DFT results

Formula, Symmetry, System, Theory, Remark, Result, observed
alpha-quartz-type beryllium fluoride(0001) surface, -, 10.6 Å film, revTPSS, -, conduction band minimum below the vacuum level 2.22 eV, -
titanium trialuminide, "Cmmm, No. 65", -, rev-vdW-DF2, -, density of states within about 0.4 eV of the Fermi energy 0.561 states/eV per atom, -
W, Im-3m, -, PET-OMat-S (machine-learned potential), -, V/N 16.2 Å³ per atom, "volume = 15.85 Å³/atom (298 K, diffraction)"
Cd2SSe, "P3m1, No. 156", -, PBE, -, a-axis length 4.279 Å; lattice parameter c 6.987 Å, -
BaSnP2O8, C2/m, "neutral O vacancy (site 2 of 3), 36-atom cell, from the pure elements", SevenNet-l3i5 (machine-learned potential), -, E_form 4.18 eV, -
Mg4CdS5(100) surface, "I-4m2, No. 119", 8.1 Å film, PW91, -, valence band maximum below the vacuum level 6.06 eV, -
Si3C2Ge(110) surface, "C2221, No. 20", 13.7 Å film, PBE, -, valence band maximum below the vacuum level 4.72 eV, -
ZrSe2, Pca21, "(100) surface, 13.3 Å film", PBE, -, valence band maximum below the vacuum level 4.06 eV, "ZrSe2 (P-3m1): ionisation energy = 6.12 eV (single crystal, (001) face, photoemission)"
galena (lead sulphide), -, "(110) surface, 6.4 Å film", PBE, -, surface energy γ 0.58 J/m2, -
ZrPtSe3Te, "P3m1, No. 156", "neutral Zr self-interstitial, 24-atom cell, from the pure elements", r2SCAN+rVV10, doubtful: it includes the strain energy of another functional's geometry, E_form -1.46 eV, -
MgCd2ZnSO3, Pm, -, PBE, doubtful, isotropic shear modulus μ (Hill approximation) 17.62 GPa; E_VRH 49.13 GPa; VRH Poisson's ratio 0.394; aggregate compressional wave velocity VP 4.586 km/s; transverse acoustic velocity vT in polycrystalline form 1.917 km/s; Debye temperature (elastic) 250.7 K, -
2H-SiC, P63mc, "(10-10) surface, 8.0 Å film, hydrogen-capped", HSE06@PBE, -, calculated electronic band gap 3.95 eV, "bulk SiC (2H, P63mc): band gap = 3.2 eV"
SnS2, Fd-3m, "(001) surface, 5.3 Å film", BLYP+D3(BJ), doubtful: it includes the strain energy of another functional's geometry, surface energy γ 0.59 J/m2, -
In6P2SbAs3, "Pm, No. 6", -, r2SCAN, -, ΔHf -0.34 eV per atom, -
vanadium aluminum carbide MAX phase, "P63/mmc, No. 194", -, LDA, -, density of states within about 0.4 eV of the Fermi energy 0.550 states/eV per atom, -
Zn5S3Se2, I-4m2, "Al substituting for Zn (next to 4 S), 1 in 25", PBEsol, doubtful, ΔE_sub 0.85 eV, -
O3-sodium cobalt oxide, -, "neutral O vacancy, 28-atom cell, from the pure elements", PBE, doubtful: it includes the strain energy of another functional's geometry, E_form 3.46 eV, -
Bi4S3Se3, "C2/m, No. 12", -, SevenNet-0+D3(BJ) (machine-learned potential), -, isotropic shear modulus μ (Hill approximation) 15.36 GPa; E_VRH 41.20 GPa; VRH Poisson's ratio 0.341, -
zinc-blende aluminum nitride, -, -, r2SCAN, -, V/N 10.4 Å³ per atom, AlN (P63mc): volume = 10.43 Å³/atom (diffraction)
Y2AgAuTi4O12, "Pm, No. 6", -, PBEsol, -, ΔHf -2.73 eV per atom, -
Ga2AlAs3, Imm2, "(100) surface, 8.1 Å film", HSE06@PBE, -, calculated lowest direct band-gap energy E_dir 1.906 eV, -
Al2PAs(110) surface, "Pmn21, No. 31", 10.2 Å film, PW91, -, conduction band minimum below the vacuum level 3.82 eV, -
SnSiGe2O8, "P-1, No. 2", -, LDA, doubtful, harmonic average of the effective mass of holes over crystal directions 3.019 mₑ, -
NaLiAg2Cl4, Pmm2, "Cd substituting for Li, 1 in 4", r2SCAN, -, calculated largest eigenvalue gap in the neighborhood of the Fermi level 1.800 eV; calculated occupied-unoccupied gap 0.000 eV, -